DFT results

We ran HSEsol on hexagonal InGaS3 (P63/mmc) and found that its calculated bandgap energy is 0.79 eV. Experimentally, InGaS3 (P61) has a band gap of 2.73 eV (imaging spectroscopic ellipsometry).